First-principles data

ordered Hf0.75Ti0.25S2, 2D form, -3% in-plane biaxial strain by DFT-PBEsol -> valence band maximum below the vacuum level 5.83 eV
Nb2ZrSi3Ge3 [C2, No. 5] by rev-vdW-DF2 (remark: doubtful: it includes the strain energy of another functional's geometry) -> ΔEf -0.48 eV/atom
Pt2HfNbTe8 [C2/m, No. 12] by HSEsol -> calculated Eg 0.00 eV
V2NbWC3 [R3m, No. 160] by HSE12s -> average DOS within approximately ±0.2 eV of the Fermi level 0.395 states/eV per atom
SnKCs2OF5 [I4mm, No. 107] by DFT-r2SCAN -> K0 36 GPa
Au2SnSb [P4/mmm] by DFT-PBEsol -> average DOS within approximately ±0.2 eV of the Fermi level 0.436 states/eV per atom, ⟨vF⟩ 11.56 10⁵ m/s
Cr2Ti3N4 [C2/m, No. 12], at p = 4 GPa by DFT-r2SCAN -> average DOS within approximately ±0.2 eV of the Fermi level 0.452 states/eV per atom, Voigt–Reuss–Hill shear modulus 173.9 GPa, Hill-averaged Young's modulus 434.7 GPa, Poisson's ratio νH in the Hill approximation 0.250, longitudinal acoustic velocity (polycrystalline average) 9.451 km s⁻¹, transverse elastic wave velocity in the polycrystal 5.459 km s⁻¹
Ca4Zn2N2BiSb [P4/mmm, No. 123], [001], [110] shear strain component = +1.5% by MACE-MPA-0 (machine-learned potential) -> elastic strain energy 0.641 meV/atom, shearing stress (τ) 0.651 GPa
Li2TlAsI6 [R-3] by DFT-r2SCAN -> orientationally averaged effective hole mass (harmonic average) 0.454 m_e, Voigt–Reuss–Hill shear modulus 7.37 GPa, Hill-averaged Young's modulus 18.46 GPa, elastic constant C11 29.93 GPa, elastic constant C12 9.03 GPa
CuV3N [Pm-3m, No. 221], keeping the Co3CuN lattice by DFT-r2SCAN -> Poisson's ratio νH in the Hill approximation 0.351, longitudinal acoustic velocity (polycrystalline average) 8.533 km s⁻¹, transverse elastic wave velocity in the polycrystal 4.087 km s⁻¹, Debye temperature from elastic constants 628.2 K
tetragonal IrTi, uniaxially strained by -2.4% along [001] by OFR2 -> atomic volume 14.6 A^3/atom; vs experiment: unstrained IrTi (P4/mmm): volume = 15.21 Å³/atom (diffraction)
SnGe4C7 [P3m1, No. 156] by GFN1-xTB (tight binding) (remark: without LO-TO splitting) -> highest-frequency Γ mode without LO–TO splitting 1163 cm⁻¹